DFT results

LDA predicts that RuCa2O4 (space group Cmce) (remark: doubtful) has an average volume per atom of 12 Å³/atom. When RuCa2O4 (Pbca) is measured, the volume is 12.69 Å³/atom (diffraction).

PBEsol predicts that Pd2Si (space group Fm-3m) (+1% biaxial strain in the (001) plane) has an average volume per atom of 15 Å³/atom. Experiment gives unstrained Pd2Si (P-62m) a volume of 13.94 Å³/atom (diffraction).

PBEsol predicts that PbCuF6 (space group P-1) has an average volume per atom of 15 Å³/atom.

MACE-MPA-0 (machine-learned potential) predicts that Zn2CdMgO4 (space group P3m1) (P3m1 order with 30% unlike pairs) has an average volume per atom of 13 Å³/atom.